Simulation summary

## Si, sheet
PBEsol results
work function Φ: 4.65 eV

## ScAlN2 (P3m1)
PET-MAD-S 1.6 (machine-learned potential) results
lowest Γ-point phonon frequency excluding acoustic modes (imaginary reported as negative): 208.3 cm⁻¹

## Hf2GeSiO8 (I-4)
MACE-MPA-0 (machine-learned potential) results
single-crystal elastic constant C44: 76.56 GPa
νH: 0.311
longitudinal acoustic velocity (polycrystalline average): 6.669 km/s
polycrystalline transverse sound velocity: 3.494 km/s
Debye temperature ΘD from the average sound velocity: 535.5 K

## As2Te2Se (R3m)
PBE+D3(BJ) results
polycrystalline shear modulus in the Voigt-Reuss-Hill approximation: 31.00 GPa
VRH Young's modulus: 77.42 GPa
single-crystal elastic constant C11: 104.5 GPa
single-crystal elastic constant C12: 30.71 GPa
single-crystal elastic constant C13: 35.80 GPa

## monoclinic ordered GeS0.25Se0.75 (Pm, no. 6), 4 GPa
HSE06 results
calculated smallest direct gap: 1.347 eV

## trigonal ordered GaAs0.5Sb0.5 (P3m1, no. 156)
PBEsol results
crystal density: 5.453 g/cm³
mean nearest-neighbor separation: 2.507 Å
unit-cell parameter a: 4.152 Å
unit cell dimension c: 6.855 Å
mean distance between the gallium site and the 4 closest atoms: 2.554 Å

## NiO (Fm-3m), +1.2% biaxial strain in the (001) plane
LDA (VWN) results
remark: not the ground state; doubtful
electronic density of states near the Fermi level (within about 0.2 eV): 0.992 states/eV per atom
mean Fermi velocity ⟨vF⟩: 3.966 10⁵ m/s
largest local spin magnetic moment μ_spin: 0.000 μ_B
lab value: unstrained NiO (Fm-3m): ordered moment 2 μB (for Ni, bulk)

## tetragonal RbBa4Sb3O (I4/mcm, no. 140), (001)-plane biaxial strain: -2%
PBE results
volume per atom: 36.9 A^3/atom

## trigonal TaNb2CN2 (P3m1, no. 156)
PBE results
calculated bandgap: 0.00 eV

## hexagonal Mg2ZnO3 (P-6m2, no. 187), +2.4% strain along the [1-100] axis, no transverse cell relaxation
MACE-MPA-0 (machine-learned potential) results
elastic strain energy: 3.506 meV per atom
uniaxial stress (tension positive): 3.954 GPa

## tetragonal Ta2Ni (I4/mcm, no. 140), lattice parameters set to Zr2Ni values
PBEsol results
mean nearest-neighbor separation: 2.682 Å
mean distance between the tantalum site and the 15 closest atoms: 3.118 Å

## orthorhombic ordered PtGe0.5Si0.5 (Pmn21, no. 31)
PET-MAD-S 1.6 (machine-learned potential) results
volume per atom: 15.8 A^3/atom

## tetragonal LiMg6CrO8 (P4/mmm, no. 123)
PBE+U results
unit-cell parameter a: 4.193 Å
unit cell dimension c: 8.541 Å

## orthorhombic ZrSi2O6 (C222, no. 21), 12 GPa
PET-OMat-S (machine-learned potential) results
volume per atom: 14.4 A^3/atom

## orthorhombic Hf2ZrTiSi4 (Pmm2, no. 25)
PET-MAD-S 1.6 (machine-learned potential) results
E_f: -0.50 eV/atom

## tetragonal TaNb2VO10 (P-4, no. 81), (001)-plane biaxial strain: -1.2%
PBEsol results
remark: doubtful
electron effective mass m*: 1.13 m_e

## ZnPb3 (P63/mmc)
r2SCAN results
calculated bandgap: 0.00 eV

## alpha-quartz SiO2 (P3221, no. 154)
PBE0@PBE results
calculated bandgap: 8.44 eV
lab value: band gap 9.0 eV (quartz, approximate)

## trigonal WVS4 (P-3m1, no. 164)
optB86b-vdW results
electronic density of states near the Fermi level (within about 0.4 eV): 0.302 states/eV per atom
electron spin polarization in an energy window around EF: -14.51 %
largest local spin magnetic moment μ_spin: 0.648 μ_B

## Au
LAK results
single-crystal elastic constant C44: 15.78 GPa
νH: 0.445
longitudinal acoustic velocity (polycrystalline average): 2.614 km/s
polycrystalline transverse sound velocity: 0.826 km/s
Debye temperature ΘD from the average sound velocity: 104.5 K
lab value: C44 42.6 GPa (single crystal, 300 K), Poisson's ratio 0.42, longitudinal speed of sound 3.2 km/s, transverse speed of sound 1200 m/s (293 K, hard drawn), Debye temperature 165 K (fcc, 0 K, calorimetric)

## monoclinic Pt5Pd3Si8 (Pm, no. 6), uniaxially strained by +1% along [001]
PBEsol results
electronic density of states near the Fermi level (within about 0.4 eV): 0.261 states/eV per atom
elastic strain energy: 0.857 meV per atom
uniaxial stress (tension positive): 1.710 GPa

## CsPbI3 (Amm2)
PBEsol results
ΔE (vs. Pnma phase): 26.47 meV per atom

## trigonal BiCuCoSn (P3m1, no. 156)
PET-OMat-S (machine-learned potential) results
single-crystal elastic constant C44: 45.43 GPa
νH: 0.312
longitudinal acoustic velocity (polycrystalline average): 3.623 km/s
polycrystalline transverse sound velocity: 1.894 km/s
Debye temperature ΘD from the average sound velocity: 235.6 K

## orthorhombic Ni3Zn3Ge2 (Pmm2, no. 25)
PBEsol results
volume per atom: 12.6 A^3/atom